[r²SCAN] orthorhombic Bi2S3, cell and ions relaxed in r2SCAN+rVV10 (remark: of the electrons alone, at long wavelengths): refractive index = 3.45, birefringence = 0.527
[BEEF-vdW] C15 ZrFe2: elastic constant C33 = 218 GPa, elastic constant C44 = 84.2 GPa, elastic constant C66 = 84.2 GPa
[optB88-vdW] zinc blende CdS in F-43m: longitudinal speed of sound = 4.08 km/s, transverse speed of sound = 1.84 km/s, Debye temperature = 206 K; vs observed: CdS (P63mc): longitudinal speed of sound = 4.5 km/s (single crystal, 300 K, piezoelectrically active mode); CdS (hexagonal, P63mc): Debye temperature = 215 K; CdS (hexagonal, point group 6mm, P63mc): transverse speed of sound = 1800 m/s (single crystal, shear mode)
[vdW-DF-cx] chalcopyrite ZnSnAs2: isotropic shear modulus = 31.4 GPa, isotropic Young's modulus = 80.1 GPa, isotropic Poisson's ratio = 0.275, elastic constant C11 = 85.8 GPa, elastic constant C12 = 46.1 GPa, elastic constant C13 = 45.6 GPa; vs observed: Young's modulus = 97.7 GPa
[optB88-vdW] pyrite-type NiS2 in Pa-3: lattice constant a = 5.658 Å; vs observed: a = 5.687 Å (diffraction)
[r2SCANh] rutile (TiO2): electronic permittivity = 6.35; vs observed: electronic permittivity = 7.3 (rutile, square of refractive index)
[HSEsol] chalcopyrite ZnGeP2 (remark: without LO-TO splitting): highest zone-center phonon frequency = 411 cm-1; vs observed: highest zone-centre phonon = 399 cm⁻¹ (optical phonon spectroscopy)
[r2SCAN0] scheelite-type BaWO4 in I41/a: volume = 16.6 Å³/atom